Q: What does PET-MAD-S 1.6 (machine-learned potential) give for Mg5ZnO6 (C2/m) (+2% biaxial strain in the (001) plane, other dimensions held)?
A: The strain energy per atom is 8.893 meV per atom and the average in-plane stress (σ_xx + σ_yy)/2 (tensile > 0) is 7.269 GPa.

Q: What does PET-OMat-S (machine-learned potential) give for KNbO3 (P4mm)?
A: The cell volume per atom is 13.7 Å³ per atom.
When it is measured, the volume is 12.98 Å³/atom (diffraction).